Calculated properties

## In3GaPAs3 [Cm], +2% biaxial strain in the (001) plane
HSEsol results
calculated band gap: 0.29 eV

## orthorhombic ordered In₀.₂₅Ga₀.₇₅As₀.₂₅P₀.₇₅ [Amm2]
MN15 results
calculated smallest direct gap: 2.997 eV

## tetragonal Ni₄Co₃ [I4/mmm]
MEAM (force field) results
remark: without LO-TO splitting
top optical phonon: 308 cm-1

## tetragonal Ga₂ZnIr₂Co₂Ru [P4mm]
BEEF-vdW results
energy of formation: -0.11 eV/atom

## chalcopyrite silver gallium diselenide, at 4 GPa
HSE06 results
calculated smallest direct gap: 1.596 eV
measured: AgGaSe2 (chalcopyrite, I-42d) at ambient pressure: band gap = 1.8 eV (298 K)

## monoclinic ScSeF [C2/m]
HSE06+D3(BJ) results
calculated smallest direct gap: 2.623 eV
hole mass (harmonic mean over directions): 0.683 m_e

## FeCoRuGe [P3m1], P3m1 order with 67% unlike pairs
LDA results
net moment: 1.10 μB/atom
measured: FeCoRuGe (F-43m): saturation moment per atom = 1.25 μB (5 K, isothermal magnetisation)

## monoclinic Hg₄CdMgSe₂Te₄ [C2]
r2SCAN+rVV10 results
volume: 29.5 Å³/atom